DFT results

We ran HSEsol on AgAlS2 in P3m1 and found that its calculated smallest direct gap is 2.99 eV, its calculated density is 4.63 g cm⁻³ and its signed distance to the hull of all other phases (positive above) is 51 meV/atom. In experiments on AgAlS2 (chalcopyrite, I-42d), the band gap is 3.13 eV and the density is 3.94 g/cm³. We ran HSE06 on Gd3Si2O8Br in Ima2 and found that its calculated smallest direct gap is 5.66 eV. When AgScTe2 in P-421m is calculated with HSE06, the calculated smallest direct gap is 1.05 eV and the calculated E_gap with SO coupling is 0.91 eV. We ran HSE06 on SrLa3MgAlO8 in Amm2 and found that its calculated smallest direct gap is 4.34 eV, its calculated E_gap with SO coupling is 4.19 eV, its calculated density is 6.21 g cm⁻³ and its signed distance to the hull of all other phases (positive above) is 19 meV/atom. We ran HSE06 on CoCr2Se4 in C2/m and found that its calculated smallest direct gap is 1.35 eV and its calculated E_gap with SO coupling is 1.24 eV. We ran HSE06 on Cu2HgGeTe3S in Cm and found that its calculated smallest direct gap is 0.49 eV. We ran HSE06 on Tl2CdGeTe4 in I-42m and found that its calculated smallest direct gap is 0.97 eV and its calculated E_gap with SO coupling is 0.79 eV. When ZnBe3Te4 in I-42m is calculated with HSE06, the calculated smallest direct gap is 2.73 eV. When Ag2CdGeS4 in Pna21 is calculated with r2SCAN, the calculated smallest direct gap is 1.32 eV. Measurements on it find a band gap of 2.32 eV (UV/vis/NIR diffuse reflectance). When CaScO2Cl in C2/m is calculated with r2SCAN, the calculated smallest direct gap is 5.46 eV. When ScInTe3 in R3m is calculated with HSE06, the calculated smallest direct gap is 1.27 eV and the calculated E_gap with SO coupling is 0.81 eV. We ran HSE06 on Ra2ErO3Cl in P4/nmm (remark: 4f levels left out) and found that its calculated smallest direct gap is 4.93 eV. We ran HSE06 on Mg2BN2Br in C2/c and found that its calculated smallest direct gap is 5.10 eV, its calculated density is 3.00 g cm⁻³ and its signed distance to the hull of all other phases (positive above) is 31 meV/atom. Experimentally, Mg2BN2Br (monoclinic) has a density of 3.004 g/cm³ (powder, X-ray density). When Mg2Cd2TeSe3 in C2 is calculated with HSE06, the calculated smallest direct gap is 2.34 eV. We ran HSE06 on Sr6NbO8 in Fm-3m and found that its calculated smallest direct gap is 1.41 eV, its calculated density is 4.83 g cm⁻³ and its signed distance to the hull of all other phases (positive above) is 51 meV/atom. We ran HSE06 on Pb3O4 in P42/mbc and found that its calculated smallest direct gap is 2.16 eV and its calculated E_gap with SO coupling is 2.03 eV. Experiment gives it a band gap of 2.1 eV (diffuse reflectance spectroscopy). When Sr3MnTi2O9 in P-3m1 is calculated with HSE06, the calculated smallest direct gap is 3.48 eV. We ran HSE06 on MgB2O4 in Pbcn and found that its calculated smallest direct gap is 7.37 eV. When MgHg2Cd2Te5 in I-4m2 is calculated with HSEsol, the calculated smallest direct gap is 1.01 eV, the calculated E_gap with SO coupling is 0.72 eV, the calculated density is 6.33 g cm⁻³ and the signed distance to the hull of all other phases (positive above) is 3 meV/atom. When Ag2HgSiO4 in Pmn21 is calculated with HSE06, the calculated smallest direct gap is 1.42 eV and the calculated E_gap with SO coupling is 1.27 eV. When orthorhombic La2TiO5 is calculated with HSE06, the calculated smallest direct gap is 5.33 eV, the calculated density is 5.47 g cm⁻³ and the signed distance to the hull of all other phases (positive above) is -38 meV/atom. In experiments on it, the density is 5500 kg/m³. We ran HSE06 on MgInGaO4 in Imma and found that its calculated smallest direct gap is 3.69 eV, its calculated density is 5.74 g cm⁻³ and its signed distance to the hull of all other phases (positive above) is 38 meV/atom. When He2Ba2CuScO4 in P4/mmm is calculated with HSE06, the calculated smallest direct gap is 3.98 eV and the calculated E_gap with SO coupling is 3.57 eV. When Rb2TiTe2Se in C2/c is calculated with r2SCAN+rVV10, the calculated smallest direct gap is 0.93 eV.